TlLuPI, two-dimensional (2D) nanosheet, bilayer, parallel stacking, Tl over Lu / rev-vdW-DF2 (remark: doubtful) / electron affinity 4.1 eV
face-centered cubic metallic silver / DFT (PBE) / direction-averaged ω$_p$ 8.993 eV / mean ρ$_0$ × λ over crystal directions 8.665 10⁻¹⁶ Ω m² [experimental value: plasma energy = 8.81 eV]
WSSe, two-dimensional (2D) nanosheet / PBE+D3(BJ) (remark: doubtful) / electron affinity 3.2 eV
Sn2Ge2SeSTe2 in P4mm, 1 + 1 superlattice / DFT (PBEsol) (remark: doubtful: the gap is so narrow that the bands may be crossed or inverted) / computed E$_g$ 0.1 eV
MgLiNaGeO$_4$ in No. 12, periodic 2/2 multilayer / SevenNet-0 (machine-learned potential) / Voigt–Reuss–Hill shear modulus 60.02 GPa / VRH-averaged elastic modulus E 149.6 GPa
MoSTe, two-dimensional (2D) nanosheet, two monolayers stacked with a 180° twist, sulfur above tellurium / optB88-vdW (remark: doubtful) / work function φ 3.6 eV
NbW in P4/nmm, 2 + 2 superlattice / DFT (PBE) / ρ 13.52 g cm⁻³ / mean nearest-neighbour (NN) spacing 2.786 Å / unit-cell edge length a 3.228 Å / unit cell dimension c 6.526 Å / average distance from W to its 8 nearest neighbors 2.786 Å / average distance from Nb to its 8 nearest neighbors 2.825 Å
TlRbYb$_2$S$_2$Se$_2$ in No. 160, periodic 2/2 multilayer / DFT (PBEsol) / ρ 6.765 g cm⁻³ / mean nearest-neighbour (NN) spacing 2.864 Å / unit-cell edge length a 4.037 Å / unit cell dimension c 89.51 Å / average distance from Tl to its 6 nearest neighbors 3.123 Å / average distance from Rb to its 6 nearest neighbors 3.327 Å
MoWSeSTe$_2$ in No. 156, periodic 2/2 multilayer / DFT-LDA / computed E$_g$ 0.3 eV
AlTaScAs in No. 6 / optB86b-vdW (remark: doubtful: it includes the strain energy of another functional's geometry) / E$_{form}$ -0.5 eV atom⁻¹
Pt$_2$CoFeB$_4$ in No. 6 / DFT (PBE) / density of states within about 0.4 eV of the Fermi energy 0.301 states/eV per atom
CrPCl, two-dimensional (2D) nanosheet, two monolayers stacked with a 180° twist, phosphorus above phosphorus / DFT-LDA / magnetization M 0.7 μ_B/atom
NbZrCaBaO$_6$ in No. 38, periodic 2/2 multilayer / DFT (r2SCAN) / density of states within about 0.4 eV of the Fermi energy 0.141 states/eV per atom
WMoS$_3$Se in No. 156, periodic 1/1 multilayer / PET-OMat-S+D3(BJ) (machine-learned potential) / atomic volume 18 Å3/atom
LaAl$_2$SbO$_6$ in No. 123, periodic 2/2 multilayer / DFT (r2SCAN) / E$_{form}$ -2.8 eV atom⁻¹
InSbSe$_2$Te, two-dimensional (2D) nanosheet, bilayer, parallel stacking, Te over Se / PBE+D3(BJ) / unit-cell edge length a 4.054 Å / mean nearest-neighbour (NN) spacing 2.843 Å / thickness between the outermost atoms 17.11 Å / vertical separation of the two layer centers 10.37 Å
Al$_2$SbAs in No. 25, periodic 3/3 multilayer / DFT (PBE) / directionally averaged hole effective mass (harmonic mean) 0.290 m_e / Voigt–Reuss–Hill shear modulus 33.45 GPa / VRH-averaged elastic modulus E 83.88 GPa / polycrystalline Poisson's ratio ν (Hill average) 0.254 / empirically estimated Vickers hardness 5.051 GPa / aggregate compressional wave velocity V$_P$ 5.104 km s⁻¹
tungsten(IV) selenide (WSe$_2$), two-dimensional (2D) nanosheet, two monolayers stacked with a 180° twist, selenium above selenium / rev-vdW-DF2 / bilayer E$_{bind}$ per unit area 0.228 J m-2
Pt6SbAs in P4/nmm, 2 + 2 superlattice / vdW-DF-C09 (remark: doubtful: it includes the strain energy of another functional's geometry) / E$_{form}$ 0.0 eV atom⁻¹
6R-tantalum disulphide / PBE+D3(BJ) / density of states within about 0.4 eV of the Fermi energy 0.509 states/eV per atom
vanadium(IV) telluride (VTe$_2$), two-dimensional (2D) nanosheet, parallel-stacked bilayer with Te in the hollow position / WC (remark: doubtful) / density of states within about 0.2 eV of the Fermi energy 0.296 states/eV per atom / spin polarisation of the electronic states near the Fermi level -25.80 %
C, sheet / DFT (r2SCAN) (remark: doubtful) / work function φ 4.3 eV
alpha-elemental chromium / DFT (PBEsol) / atomic volume 11 Å3/atom [experimental value: volume = 11.99 Å³/atom (diffraction)]
lead dibromide (PbBr$_2$), two-dimensional (2D) nanosheet, 2L, θ = 0°, Br aligned over a deeper Br atom / rev-vdW-DF2 / ionization potential (IP) 7.1 eV